Simulation summary

r²SCAN run on C15 Al2Sc finished: a-axis lattice constant = 7.559 angstrom [observed: a = 7.579 Å (MgCu2 type)]
r²SCAN0 run on AlB2-type B2Cr (P6/mmm, hexagonal) finished: a-axis lattice constant = 2.981 angstrom, cell parameter along the c axis = 3.100 angstrom [observed: a = 2.969 Å (hexagonal)]
RPBE run on F2S3SnSr2 (Pnma, orthorhombic) finished: heat of formation = -2.08 eV/atom
LAK run on skutterudite CoP3 finished: rigidity modulus μ of the isotropic aggregate = 122 GPa, isotropic Young's modulus = 278 GPa, ν (polycrystalline) = 0.139, elastic constant C11 = 296 GPa, elastic constant C12 = 44.2 GPa, elastic constant C13 = 44.2 GPa
HISS run on Ba5In4Te4S7 (Imm2), on the r2SCAN+rVV10 structure finished: computed smallest direct gap = 2.39 eV [observed: band gap 2.13 eV (optical absorption edge)]
RPBE run on defect chalcopyrite ZnGa2S4 (I-4) finished: a-axis lattice constant = 5.466 angstrom, cell parameter along the c axis = 10.641 angstrom [observed: a = 5.274, c = 10.44 Å (thiogallate)]
G₀W₀@r²SCAN run on sodium indium oxide (NaInO2) (R-3m, rhombohedral), at the r2SCAN geometry finished: computed band-gap energy = 4.26 eV [observed: band gap 3.9 eV (powder)]
r²SCAN0 run on Mo (Im-3m) finished: a-axis lattice constant = 3.135 angstrom [observed: a = 3.147 Å (bcc, powder, 298 K, filings annealed 1000 C for 3 h)]
B3LYP run on chromium boride (Cr5B3) (I4/mcm, tetragonal) finished: a-axis lattice constant = 5.494 angstrom, cell parameter along the c axis = 10.099 angstrom [observed: a = 5.473, c = 10.079 Å (single crystal, 294 K, single-crystal X-ray diffraction)]
SCAN run on hexagonal close-packed Tc finished: rigidity modulus μ of the isotropic aggregate = 131 GPa, isotropic Young's modulus = 347 GPa, ν (polycrystalline) = 0.326, elastic constant C11 = 529 GPa, elastic constant C12 = 261 GPa, elastic constant C13 = 204 GPa [observed: shear modulus 124 GPa (hcp, polycrystal, 78 K), Young's modulus 318 GPa (hcp, polycrystal, 298 K), Poisson's ratio 0.309 (hcp, polycrystal, 298 K)]
r²SCAN0 run on NaCl-type CaSe finished: high-frequency dielectric constant = 4.68 [observed: electronic permittivity 5.04 (rock-salt)]
r²SCAN+rVV10 with independent particles and r²SCAN+rVV10's gap run on orthorhombic Bi2S3, lattice parameters and atomic positions from r2SCAN+rVV10 (remark: at long wavelengths) finished: refractive index n = 3.57, birefringence = 0.312
optB86b-vdW run on cesium mercury tin selenide (Cs2HgSn3Se8) (P212121, orthorhombic) finished: computed smallest direct gap = 0.86 eV [observed: band gap 1.96 eV (orthorhombic)]
HSE run on lithium molybdenum oxide (Li2MoO4) (R-3, rhombohedral) finished: a-axis lattice constant = 14.364 angstrom, cell parameter along the c axis = 9.572 angstrom [observed: a = 14.318, c = 9.576 Å (150 K, diffraction)]
PBE+D3 run on monoclinic GaTe (C2/m) (remark: without LO-TO splitting) finished: top zone-centre optical mode = 277 cm-1 [observed: highest zone-centre phonon 283.8 cm⁻¹ (monoclinic, angle-resolved polarized Raman)]
HSE06+D3 run on BaGa2Ge2O8 (P21/c, monoclinic) finished: average volume per atom = 15.4 Å^3/atom [observed: volume 15.61 Å³/atom (diffraction)]